r2SCAN meta-GGA gives Cr₃N₂ (I4/mmm, no. 139) an ε_2 at 3 eV excluding the intraband (Drude) term of 13 and an ε_2 at 5 eV excluding the intraband (Drude) term of 9.4.

r2SCAN+rVV10 gives C₁₈H₂₀CuN₂O₄ (P1̄, no. 2) an incompressibility of 13 GPa.

HSE06 hybrid DFT predicts that ZnCo₃O₇ (R3̄, no. 148) has a largest magnitude of the magnetisation integrated over one Co-centred atomic sphere of 0.95 μB.

r2SCAN meta-GGA predicts that Bi6GaNb3O18 (P1) has an average volume per atom of 13.6 Å³ per atom.

r2SCAN+rVV10 gives TlPbRuCl₆ (P3̄1c, no. 163) a magnitude of the Ru quadrupole coupling constant of 195 MHz, a frequency of the uppermost Ru NQR line of 58.6 MHz, an electric field gradient (EFG) V_zz at chlorine nuclei of 13.2 ×10²¹ V/m², a (V_xx − V_yy)/V_zz at the Cl site of 0.67, a magnitude of the Cl quadrupole coupling constant of 26.1 MHz and a frequency of the uppermost Cl NQR line of 14.0 MHz.

r2SCAN meta-GGA gives Ca5Au2Sn (I4/mcm) an absorption cross section per particle volume (C_abs/V) for a small sphere immersed in water, 400 to 700 nm of 31 μm²/μm³ and an absorption cross section per particle volume (C_abs/V) for a small sphere immersed in water, 700 to 1350 nm of 9.2 μm²/μm³.

r2SCAN+rVV10 predicts that rubidium germanium iodide (Pnma, no. 62) has a magnitude of the Ge quadrupole coupling constant of 12.7 MHz and a frequency of the uppermost Ge NQR line of 2.11 MHz.

r2SCAN meta-GGA gives Ta3Mo2Cr (Cmmm) an E_f of -0.09 eV atom⁻¹.

r2SCAN meta-GGA gives Ta₅Ru₆Rh (Immm, no. 71) an E_f of -0.41 eV atom⁻¹.

r2SCAN meta-GGA gives Tl2AuF8 (C2/m) an E_above_hull of 59 meV per atom, a cohesive energy of 3.02 eV atom⁻¹, a mass density of 8.03 g/cm³ and a ΔE_f with SOC of -1.664 eV atom⁻¹.

r2SCAN meta-GGA gives CaMg₂Rh (Cmcm, no. 63) a plasma frequency ω_p of 4.32 eV, a root mean square (RMS) electron velocity on the Fermi surface of 6.15 ×10⁵ m/s, an interconnect figure of merit ρλ of 17.6 ×10⁻¹⁶ Ω m², a minimum unscreened plasma frequency of 3.91 eV, a highest plasma frequency ω_p in any direction of 4.91 eV and a ρ × λ (best axis) of 15.5 ×10⁻¹⁶ Ω m².

r2SCAN+rVV10 predicts that Rb₂PaCl₇ (C2/c, no. 15) has an E_above_hull of 13 meV per atom, a cohesive energy of 4.04 eV atom⁻¹, a mass density of 3.78 g/cm³ and a ΔE_f with SOC of -2.277 eV atom⁻¹.

r2SCAN meta-GGA predicts that WPt₆Cu (P4/mmm, no. 123) has an E_f of -0.27 eV atom⁻¹.

r2SCAN meta-GGA predicts that Am₂O₂At (C2/m, no. 12) has a plasma frequency ω_p of 0.22 eV, a root mean square (RMS) electron velocity on the Fermi surface of 0.48 ×10⁵ m/s, an interconnect figure of merit ρλ of 532 ×10⁻¹⁶ Ω m², a minimum unscreened plasma frequency of 0.13 eV, a highest plasma frequency ω_p in any direction of 0.27 eV and a ρ × λ (best axis) of 377 ×10⁻¹⁶ Ω m².

Measurements on BN (F-43m) find a longitudinal speed of sound of 16420 m/s (zinc blende, average calculated from measured elastic moduli), a transverse speed of sound of 10780 m/s, or 10.78 km/s (zincblende, orientational average, from measured elastic moduli) and a Debye temperature of 1860 K (calorimetric, T→0 limit from published cryogenic heat capacities). r2SCAN meta-GGA gives BN (F-43m) a B/G of 0.97, a P-wave velocity V_P of 16.3 km/s, a S-wave velocity V_S of 10.7 km/s, a v_m of 11.7 km/s, a Debye temperature (Θ_D) of 1938 K and a κ_L,min of 6.4 W/(m K).

r2SCAN meta-GGA predicts that YMg₅Ni₂ (Immm, no. 71) has a plasma frequency ω_p of 5.04 eV, a root mean square (RMS) electron velocity on the Fermi surface of 5.88 ×10⁵ m/s, an interconnect figure of merit ρλ of 12.1 ×10⁻¹⁶ Ω m², a minimum unscreened plasma frequency of 4.70 eV, a highest plasma frequency ω_p in any direction of 5.28 eV and a ρ × λ (best axis) of 10.4 ×10⁻¹⁶ Ω m².

r2SCAN+rVV10 gives Na₂TlSbCl₆ (R3, no. 146) a m_e* of 2.50 m0.

r2SCAN meta-GGA gives Sr2Mg3Ir2 (C2/m) a mean Sr Bader volume of 21.1 Å3, a mean Mg Bader volume of 10.7 Å3 and a mean Ir Bader volume of 45.9 Å3.

r2SCAN+U gives Ni4GeVO8 (I-4m2) an incompressibility of 203 GPa.

r2SCAN meta-GGA gives Sc₄Rh₇Sn₆ (Im3̄m, no. 229) a number of electrons in occupied 5p states per Sn atom of 2.8 and a DOS-weighted average of E − E_F over occupied Sn 5p states of -3.18 eV.

r2SCAN+rVV10 predicts that C₁₂H₁₈N₂Zn (P1̄, no. 2) has a m*_DOS (electrons) of 8.2 m0, an effective density of states in the conduction band at room temperature of 5.9e+20 cm⁻³, a gap to the next-higher conduction band of 0.13 eV, a m_h* of 5.3 m0, a m_dh* of 6.5 m0 and a N_V (300 K) of 4.2e+20 cm⁻³.

r2SCAN+rVV10 gives PuSn₂Sb (P4/mmm, no. 123) a mean Bader charge on plutonium atoms of 1.17 e, a mean Bader charge on tin atoms of -0.26 e and a mean Bader charge on antimony atoms of -0.66 e.

r2SCAN meta-GGA predicts that SrCa₂YAu₄ (R3̄m, no. 166) has an E_f of -0.82 eV atom⁻¹.

r2SCAN meta-GGA predicts that Co₂CuAl₃ (P4/mmm, no. 123) has a cobalt 3d density of states at the Fermi energy per eV per cobalt atom of 0.37, a copper 3d density of states at the Fermi energy per eV per copper atom of 0.058 and an aluminum 3p density of states at the Fermi energy per eV per aluminum atom of 0.14.